Computed values

* InNbO₂ [R3̄m, No. 166], lattice fixed to that of VInO₂: PBEsol+DMFT calculated band gap Eg 0.00 eV
* Al₂BaSe₆Si [P1, No. 1]: hybrid DFT (HSE06) calculated direct band gap 3.451 eV
* BiClZn [Cmcm, No. 63]: DFT-PBEsol N(E) within ~0.2 eV of EF 0.029 states/eV per atom
* PdPtSi₄ [P4/mmm, No. 123]: DFT-PBEsol ΔHf -0.39 eV atom⁻¹
* CdHg₂Se₃ [Cmc2₁, No. 36]: r2SCAN+D4 atomic volume 29.0 Å³ per atom
* LiRbSe₂Zn [I4̄m2, No. 119]: DD-RSH-CAM calculated band gap Eg 3.72 eV
* Ni₂SiTi [Fm3̄m, No. 225]: optB88-vdW atomic volume 12.2 Å³ per atom
* AgHSe [Aem2, No. 39], under biaxial strain of +1% in the (100) plane: r2SCAN+D3(BJ) d_max from H to its first coordination shell 1.471 Å, out-of-plane strain ε⊥ for the (100) orientation -0.944 %
* Al₂Be₂NP₅Si₂ [P1, No. 1]: DFT (r2SCAN) atomic volume 16.0 Å³ per atom
* LaO₆PbSb [P312, No. 149]: SOGGA11 mean electronic dielectric constant ε∞ 3.966, static refractive index n(0) averaged over directions 1.992, birefringence (ne − no) -0.135
* SnGeO4 [P21/c]: hybrid DFT (HSE06) theoretical density 7.275 g/cm3, avg. NN distance rNN 1.909 Å, length of lattice vector a 4.878 Å, b-axis length 4.883 Å, lattice parameter c 4.901 Å, lattice angle β of the conventional cell 93.28 deg
* BLaNTi [P4/nmm, No. 129]: DFT (r2SCAN) magnetic moment 0.38 μB per atom
* DyNaS₂ [R3̄m, No. 166], under biaxial strain of -2% in the (112̄0) plane: MACE-MPA-0 (machine-learned potential) (remark: without LO-TO splitting) highest-frequency Γ mode without LO–TO splitting 269 cm-1
* HfS₄Zr [P2/m, No. 10], uniaxial ε_[010] = -3%, ε⊥ = 0: CAM-B3LYP calculated direct band gap 4.149 eV
* Cu₃Ni [Pm3̄m, No. 221], lattice fixed to that of NiPt₃: DFT (LDA) calculated band gap Eg 0.00 eV [experiment: unstrained Cu0.75Ni0.25 (alloy, Fm-3m): band gap = 0 eV (metallic, no gap)]
* Al₄Ge₂LaNi [R3̄m, No. 166], +2% (0001) biaxial strain, out-of-plane dimension fixed: MACE-MPA-0 (machine-learned potential) min. optical phonon freq. at Γ (imag. as negative) 62.50 cm-1
* Ge₄SiSn₅ [I4̄, No. 82]: DFT (LDA) bulk modulus 58 GPa
* AlSb (aluminium antimonide) [P6₃/mmc, No. 194], +2% (0001) biaxial strain, out-of-plane dimension fixed: DFT (LDA) (remark: doubtful) strain energy 7.522 meV/atom
* zinc-blende GaSb [F-43m], +2% biaxial strain in the (001) plane: optB86b-vdW atomic volume 29.9 Å³ per atom
* AgNiP [P6̄m2, No. 187]: DFT-PBEsol theoretical density 7.693 g/cm3, avg. NN distance rNN 2.371 Å, length of lattice vector a 3.749 Å, lattice parameter c 3.503 Å, mean bond length between the Ag site and its 12 nearest neighbours 2.784 Å
* GeInMn₂ [P4/mmm, No. 123]: PET-OMat-S (machine-learned potential) isotropic shear modulus μ (Hill approximation) 18.36 GPa, polycrystalline Young's modulus (Hill) 51.10 GPa, stiffness matrix element C11 140.8 GPa, stiffness matrix element C12 62.08 GPa, stiffness matrix element C13 66.86 GPa, stiffness matrix element C33 75.85 GPa
* Al4Se3STe2 [C2]: DFT-PBEsol (remark: doubtful: this method may have relaxed the cell to another structure than the given one; without LO-TO splitting) highest-frequency Γ mode without LO–TO splitting 374 cm-1
* In2AlGaSe4 [P1]: DFT-PBEsol effective mass of electrons 0.18 m₀
* C₂N₂Nb₃Ti [Pmm2, No. 25]: PET-OMat-S (machine-learned potential) isotropic shear modulus μ (Hill approximation) 141.2 GPa, polycrystalline Young's modulus (Hill) 360.1 GPa, isotropic Poisson ratio (VRH) 0.275, polycrystalline longitudinal sound velocity 7.980 km s⁻¹, vt (polycrystal) 4.443 km s⁻¹, Debye temperature from elastic constants 662.5 K
* N₄Nb₂WZr [P3m1, No. 156]: DFT-PBEsol (remark: without LO-TO splitting) highest-frequency Γ mode without LO–TO splitting 651 cm-1
* CoPt₂ [Immm, No. 71]: optB86b-vdW calculated band gap Eg 0.00 eV
* CaP₂Pd₂ [P4/mmm, No. 123]: DFT (r2SCAN) ρab (phonon-limited, 300 K) 23.32 μΩ cm, phonon-limited resistivity along the c axis at 300 K 20.87 μΩ cm, total EPC strength λ 0.576, electron MFP at 300 K 9.562 nm [experiment: CaP2Pd2 (I4/mmm): electron–phonon coupling constant = 0.46 (single crystal, by McMillan's formula)]
* BaGe₂PdRh [I4̄m2, No. 119]: DFT-PBEsol (ρλ)_ab 14.79 10⁻¹⁶ Ω m², ρλ product along [001] 17.58 10⁻¹⁶ Ω m², isotropic Poisson ratio (VRH) 0.332, polycrystalline longitudinal sound velocity 3.419 km s⁻¹, vt (polycrystal) 1.715 km s⁻¹, Debye temperature from elastic constants 207.7 K
* wurtzite-derived Mg₂N₃P, under uniaxial strain of +1% in the [001] direction: r2SCAN+D3(BJ) strain energy 0.508 meV/atom, uniaxial stress (tension positive) 1.527 GPa
* SnGeBi2Te5 [R3m]: rVV10 calculated band gap Eg 0.29 eV
* NbS₄Y [C2/c, No. 15]: DFT-PBEsol ΔHf -1.38 eV atom⁻¹
* Au3In [Pmmn], -3% uniaxial strain along [001]: DFT (r2SCAN) N(E) within ~0.2 eV of EF 0.310 states/eV per atom